{"formula": "Ca3Sr3GeO8", "sg": "C2/m", "xc": "r2SCAN+D3(BJ)-ATM", "CBM effective mass [m_0]": 0.41}
{"formula": "calcium titanium fluoride CaTiF6", "sg": "Fm-3m", "xc": "DD-r2SCANH", "calculated minimum direct energy gap [eV]": 11.24}
{"formula": "manganese silicide MnSi", "sg": "Pm-3m", "xc": "LDA", "average volume per atom [Å^3/atom]": 10.3, "experiment": "MnSi (P213): volume = 11.84 Å³/atom (diffraction)"}
{"formula": "calcium magnesium antimonide CaMg2Sb2", "sg": "P-3m1", "case": "(0001) plane strained biaxially by +3%, remaining dimensions unchanged", "xc": "GLLB-SC", "CBM effective mass [m_0]": 0.32}
{"formula": "scandium titanium boride ScTiB4", "sg": "P6/mmm", "case": "(1+1) SL", "xc": "PBEsol", "calculated electronic band gap [eV]": 0.00}
{"formula": "strontium aluminum tin oxide SrAl2SnO6", "sg": "R3", "xc": "HSE06", "calculated electronic band gap [eV]": 4.01}
{"formula": "infinite-layer SrCuO2", "sg": "P4/mmm", "case": "-0.8% biaxial strain in the (001) plane", "xc": "optPBE-vdW", "density of electronic states g(E) within roughly 0.2 eV on either side of the Fermi level [states/eV per atom]": 0.184, "average Fermi velocity [10⁵ m/s]": 6.638, "strain energy E_s [meV atom⁻¹]": 1.976, "mean in-plane stress (negative in compression) [GPa]": -2.708}
{"formula": "InCuSiS4", "sg": "I-4", "case": "(001) plane strained biaxially by +1%, remaining dimensions unchanged", "xc": "r2SCAN+D4", "remark": "without LO-TO splitting", "highest-frequency Γ mode without LO–TO splitting [cm-1]": 520}